With hybrid DFT (HSE06), we obtain for chalcopyrite-type zinc tin antimonide (uniaxial ε_[110] = +2.4%, ε⊥ = 0) a computed band gap of 0.31 eV. Experimentally, unstrained ZnSnSb2 (I-42d) has a band gap of 0.4 eV.

With DFT (r2SCAN), we obtain for hexagonal Bi₂GeN (P6₃/mmc) (cell parameters taken from Sc₂GeN) a computed band gap of 0.00 eV.

Calculations on tetragonal Fe₅Pt₃ intermetallic (I4/mmm) with DFT-PBEsol yield an energy of formation of -0.11 eV per atom.

With hybrid DFT (HSE06), we obtain for orthorhombic Sn₃GeSi₂ (C222) a density of 4.864 g/cm³, a mean distance to the nearest neighbour of 2.610 Å, a lattice constant a of 6.044 Å, a lattice constant b of 18.13 Å and a lattice constant c of 6.044 Å.

Calculations on tetragonal Mn₄ZrFe₅ intermetallic (P4/mmm) (pressure: 6 GPa) with optB88-vdW yield a net moment of 1.15 μB per atom.

With MACE-MPA-0 (machine-learned potential), we obtain for hexagonal Nb₆FeBi₂ intermetallic (P6̄2m) (under biaxial strain of -4.5% in the (112̄0) plane) an energy relative to the unstrained cell of 38.99 meV/atom and a mean in-plane stress, positive in tension of -5.827 GPa.

With DFT-PBEsol, we obtain for tetragonal Y₅Cu₄Al intermetallic (P4/mmm) a lowest optical phonon at the zone centre (negative if imaginary) of 48.70 cm⁻¹.

Calculations on tetragonal Cr₂Mn₃Al intermetallic (P4/mmm) (pressure: 5 GPa) with DFT-PBEsol yield a density of states within about 0.2 eV of the Fermi level of 0.693 states/eV per atom.

Calculations on rutile hafnium oxide with hybrid DFT (HSE06) yield a computed band gap of 5.63 eV. In the lab, HfO2 (monoclinic, P21/c) shows a band gap of 5.7 eV.

With rev-vdW-DF2, we obtain for orthorhombic ScSeCl (Pmmn) a volume of 24.6 Å³ per atom.

Calculations on tetragonal magnesium cobalt germanide Mg₂Co₂Ge (P4/mbm) with SevenNet-l3i5 (machine-learned potential) yield a shear modulus (Hill average) of 26.73 GPa, a Young's modulus (Hill average) of 73.13 GPa, an elastic constant C11 of 142.1 GPa, an elastic constant C12 of 106.7 GPa, an elastic constant C13 of 54.53 GPa and an elastic constant C33 of 128.5 GPa.

Calculations on orthorhombic magnesium mercury zinc sulfide MgHgZn₃S₅ (Imm2) with rSCAN yield a hole mass (harmonic mean over directions) of 0.512 m_e.

With DFT (r2SCAN), we obtain for tetragonal Tl₂MnSiTe₄ (I4̄2m) a volume of 32.0 Å³ per atom.

Calculations on Po3Sb2 (R-3m) with PET-MAD-S 1.6+D3(BJ) (machine-learned potential) (remark: without LO-TO splitting) yield a top optical phonon of 139 cm⁻¹.

Calculations on tetragonal Hf₃ZrFe₄ intermetallic (P4/mmm) with PET-OMat-S (machine-learned potential) yield an elastic constant C44 of 61.48 GPa, a Poisson's ratio (Hill average) of 0.294, a longitudinal speed of sound in a polycrystal of 4.872 km/s, a transverse speed of sound in a polycrystal of 2.633 km/s and an elastic Debye temperature of 350.9 K.

With hybrid DFT (HSE06), we obtain for monoclinic Pb₅Se₅O (C2/m) a computed band gap of 0.00 eV.

With DFT (r2SCAN), we obtain for orthorhombic PtCu₃ intermetallic (Pmm2) (uniaxial ε_[010] = -3%, ε⊥ = 0) a density of states within about 0.2 eV of the Fermi level of 0.308 states/eV per atom, a mean Fermi velocity of 6.668 10⁵ m/s, an energy relative to the unstrained cell of 12.45 meV/atom and a uniaxial stress, positive in tension of -10.33 GPa.

Calculations on cubic Cu₇Tl intermetallic (Fm3̄m) with DFT-PBEsol (remark: without LO-TO splitting) yield a top optical phonon of 248 cm⁻¹.

Calculations on HfCoNiSi2 (Cccm) (+2.4% biaxial strain in the (001) plane) with DFT (r2SCAN) yield a longest distance from Ni to its first shell of neighbours of 2.275 Å and a strain normal to the (001) plane of -1.412 %.

Calculations on tetragonal YAu₂InAl intermetallic (P4/nmm) with SevenNet-l3i5 (machine-learned potential) (remark: without LO-TO splitting) yield a top optical phonon of 261 cm⁻¹.

Calculations on tetragonal AgBSe₂ (I4̄2d) with DFT (r2SCAN) (remark: doubtful) yield a hole mass (harmonic mean over directions) of 0.382 m_e.

Calculations on hexagonal Sr₂NiCu intermetallic (P6₃/mmc) with WC yield a density of states within about 0.2 eV of the Fermi level of 0.708 states/eV per atom.

Calculations on In2GaAlP4 (R3m) (+1.6% biaxial strain in the (0001) plane, other dimensions held) with PBE0 yield a computed band gap of 2.23 eV. When unstrained Al0.25Ga0.25In0.5P (alloy, F-43m) is measured, the band gap is 2.25 eV (disordered alloy, at direct-indirect crossover composition).

With hybrid DFT (HSE06), we obtain for Mn3Co4Sn2 (P-3m1) a computed band gap of 0.00 eV.

With DFT-PBEsol, we obtain for A-type lanthanum oxide (under biaxial strain of -1% in the (112̄0) plane) a volume of 15.8 Å³ per atom. When unstrained La2O3 (Ia-3) is measured, the volume is 18.62 Å³/atom (diffraction).

With DFT-PBEsol, we obtain for rhombohedral gold aluminum gallium oxide Au₂AlGaO₄ (R3̄m) an energy of formation of -1.57 eV per atom.

Calculations on alpha-carbon tetrafluoride (pressure: 2 GPa) with PBEsol+D3(BJ) (remark: doubtful) yield a hole mass (harmonic mean over directions) of 7.539 m_e.

Calculations on triclinic C₂₀H₁₆Br₂ (P1̄) (under biaxial strain of +1.6% in the (001) plane) with rVV10 yield a computed smallest direct gap of 2.950 eV.

With HSE12s, we obtain for orthorhombic Pb₃O₄ (red lead) (Pbam) (under biaxial strain of +1% in the (001) plane) a mean electron mass of 0.48 electron masses.

Calculations on rhombohedral hafnium titanium sulfide Hf₃TiS₈ (R3̄m) with r2SCAN+SOC yield a mean electron mass of 0.55 electron masses.

With WC, we obtain for Fe3CoPdNi (P3m1) a net moment of 1.74 μB per atom.

Calculations on ilmenite-type zinc metasilicate with HSE12 yield a computed band gap of 6.45 eV.